First-principles data

We ran PBEsol on Al2Ga2NAs3 [#115] and found that its calculated smallest valence-to-conduction band gap at the same k-point is 0.361 eV.
When AgNaC2 [#131] is calculated with DD-PBE0, the calculated smallest valence-to-conduction band gap at the same k-point is 3.905 eV.
When RbBe4As2P [C2/m] is calculated with PBEsol (remark: doubtful: the gap is so narrow that the bands may be crossed or inverted), the calculated smallest valence-to-conduction band gap at the same k-point is 0.718 eV.
When C10H6B2F4N4 [#12] is calculated with HSE06+D3(BJ), the calculated smallest valence-to-conduction band gap at the same k-point is 5.069 eV.
When BaCu2Se2 [Pnma] (+3% biaxial strain in the (001) plane) is calculated with LDA, the calculated smallest valence-to-conduction band gap at the same k-point is 0.579 eV. Experimentally, unstrained BaCu2Se2 (Pnma) has a band gap of 1.63 eV (diffuse reflectance).
We ran HSE06 on ZnFr4P2 [#166] and found that its calculated smallest valence-to-conduction band gap at the same k-point is 1.244 eV and its harmonic mean of the directional hole effective masses is 1.033 m0.
When WSe3O12 [C2] is calculated with HSE06, the calculated smallest valence-to-conduction band gap at the same k-point is 1.660 eV.
When SrCuSF [P4/nmm] is calculated with HSE06, the calculated smallest valence-to-conduction band gap at the same k-point is 3.072 eV. In the lab, it shows a band gap of 3.1 eV.